First-principles data

## BaBiIn [P3m1]
DFT-r2SCAN results
theoretical band-gap energy: 0.59 eV

## Ga4LiPt2 [R-3m]
DFT-r2SCAN results
volume per atom: 15.6 Å³/atom

## Ga2InSe3 [P1]
r2SCAN+rVV10 results
calculated density: 5.21 g/cm^3
signed distance to the hull of all other phases (positive above): 9 meV/atom
cohesion energy: 3.46 eV/atom

## disilver dimolybdate (Ag2Mo2O7) [P2_1]
r2SCAN+rVV10 results
volume per atom: 13.4 Å³/atom
measured: Ag2Mo2O7 (P-1): volume = 13.36 Å³/atom (diffraction)

## HfMg3Pd4 [Im-3m], wavelength: 633, thickness: 10
PBEsol, from the optical spectrum results
ω_p,intra: 5.59 eV

## dihydrogen sulfide (H2S) [Fmm2]
DFT-HSE06 results
magnetization M: 0.00 Bohr magnetons per atom

## Ac2NiPd [Amm2]
DFT-r2SCAN results
magnetization M: 0.00 Bohr magnetons per atom

## Na2InO2F [Pmmn]
Boltzmann equation in r2SCAN results
average lattice thermal conductivity at 300 K from the Boltzmann transport equation with r2SCAN: 8.18 W/m·K